First-principles data

SevenNet-l3i5 (machine-learned potential) predicts that GeSnO4 [Cmmm] (-3% uniaxial strain along [010]) (remark: without LO-TO splitting) has a maximum zone-center phonon frequency (no LO-TO splitting) of 796 1/cm.

DFT (PBEsol) gives ordered Cd0.5Hg0.5S [#156] (-2.4% equibiaxial strain in (10-10)) (remark: without LO-TO splitting) a maximum zone-center phonon frequency (no LO-TO splitting) of 298 1/cm.

PET-OMat-S (machine-learned potential) gives Pd2Si [P-62m] (at 7.5 GPa) (remark: without LO-TO splitting) a maximum zone-center phonon frequency (no LO-TO splitting) of 376 1/cm.

DFT (PBEsol) gives LiGaS2 [#47] (fixed LiAlS2 cell) (remark: without LO-TO splitting) a maximum zone-center phonon frequency (no LO-TO splitting) of 361 1/cm.

SevenNet-0+D3(BJ) (machine-learned potential) gives ordered In0.25Ga0.75Se [#156] (remark: without LO-TO splitting) a maximum zone-center phonon frequency (no LO-TO splitting) of 275 1/cm.

PET-OMat-S (machine-learned potential) gives CaLiBi [#129] (remark: without LO-TO splitting) a maximum zone-center phonon frequency (no LO-TO splitting) of 346 1/cm.

MACE-MPA-0 (machine-learned potential) gives Sr2ZrSnO6 [#87] (remark: without LO-TO splitting) a maximum zone-center phonon frequency (no LO-TO splitting) of 727 1/cm.

DFT (PBE) predicts that Li2SnN2 [#164] (remark: without LO-TO splitting) has a maximum zone-center phonon frequency (no LO-TO splitting) of 557 1/cm.

PET-OMat-S (machine-learned potential) gives CoNiB2 [#31] (remark: without LO-TO splitting) a maximum zone-center phonon frequency (no LO-TO splitting) of 723 1/cm.

r²SCAN+D4 predicts that wurtzite BN (remark: without LO-TO splitting) has a maximum zone-center phonon frequency (no LO-TO splitting) of 1150 1/cm. Experiment gives BN (hexagonal, AA' stacking, P63/mmc) a highest zone-centre phonon of 1366 cm⁻¹ (Raman spectroscopy).

DFT (PBE) predicts that ordered AlP0.4As0.6 [#160] (-0.5% equibiaxial strain in (0001)) (remark: without LO-TO splitting) has a maximum zone-center phonon frequency (no LO-TO splitting) of 443 1/cm.

DFT (PBEsol) gives TaW3 [#65] (remark: without LO-TO splitting) a maximum zone-center phonon frequency (no LO-TO splitting) of 212 1/cm.

DFT (PBEsol) gives CdZnGe2O6 [#146] (remark: without LO-TO splitting) a maximum zone-center phonon frequency (no LO-TO splitting) of 673 1/cm.

Stillinger-Weber (force field) predicts that ordered CdS0.5Se0.5 [#156] (uniaxial strain ε = +1.5% along [0001]) (remark: without LO-TO splitting) has a maximum zone-center phonon frequency (no LO-TO splitting) of 360 1/cm.

DFT (PBE) predicts that YSc2GaN4 [#123] (remark: without LO-TO splitting) has a maximum zone-center phonon frequency (no LO-TO splitting) of 716 1/cm.

DFT (PBEsol) predicts that a sheet of Bi2S3 (+2% in-plane biaxial strain) (remark: without LO-TO splitting) has a maximum zone-center phonon frequency (no LO-TO splitting) of 287 1/cm.